Simulation summary

Within DFT (PBE), silver on the platinum site (AgPt) in L12 PtNi3 in Pm-3m (substitution level 1/8) is found to have an average DOS within approximately ±0.4 eV of the Fermi level of 1.511 states/eV per atom, a degree of spin polarisation around E_F of -55.23 %, a net spin magnetization integrated over the cell of 18.18 Bohr magnetons and a maximum site-projected spin moment of 0.671 Bohr magnetons. Within r2SCAN+D3(BJ), Hf3ZrS5Se3 in Cm is found to have an a-axis length of 24.93 Å, a b lattice parameter of 3.683 Å, a unit cell dimension c of 6.377 Å, a crystallographic density D_x of 5.998 g/cm3, a ⟨d_NN⟩ of 2.573 Å and a lattice angle β of the conventional cell of 104.5 °. Within DFT (PBEsol), Ga2TaNbO8 in I-42d is found to have a volume per atom of 12.2 Å^3/atom. Within LAK, a free-standing 2D crystal of ordered W0.5Mo0.5S2 in Pmma (3-layer-thick film) is found to have a CBM depth below vacuum of 4.26 eV. Within DFT (PBE), Si5Ge2CSn2 in Imm2 is found to have an average DOS within approximately ±0.4 eV of the Fermi level of 0.148 states/eV per atom. Within DFT-LDA, a free-standing 2D crystal of CdI2-type platinum diselenide (1L) is found to have a CBM depth below vacuum of 4.61 eV. Sn substituting for In in CuInO2 in P63/mmc (under -3.6% of biaxial strain in the (0001) plane, 12.5% Sn) was studied in r2SCAN+rVV10, where its calculated maximum gap around the Fermi energy equals 0.332 eV and its calculated E_LUMO − E_HOMO equals 0.000 eV. Within optB86b-vdW, a (110)-oriented molybdenum surface in Im-3m (6.7 Å thick layer) is found to have an average DOS within approximately ±0.2 eV of the Fermi level of 1.013 states/eV per atom. a (110)-oriented ordered Ge0.5Si0.5O2 surface in C2221 (14.9 Å thick layer) was studied in PBE0@PBE, where its calculated E_g (direct) equals 7.034 eV. Within DFT (PBEsol), NaCuO2 in Cmcm (remark: doubtful) is found to have a calculated maximum gap around the Fermi energy of 0.375 eV and a calculated E_LUMO − E_HOMO of 0.375 eV. M'-type lutetium tantalate was studied in SevenNet-0 (machine-learned potential) (remark: doubtful: it relaxed to a cell whose proportions differ from the given one's by over 8%), where its volume per atom equals 12.6 Å^3/atom. As measured, it has a volume of 11.92 Å³/atom (diffraction). Sb substituting for Te in BiTeCl in P63mc (under +4.5% of biaxial strain in the (0001) plane (on the ordered crystal's own axes), 25% Sb) was studied in DFT-LDA (remark: doubtful), where its net spin magnetization integrated over the cell equals 0.040 Bohr magnetons and its maximum site-projected spin moment equals 0.008 Bohr magnetons.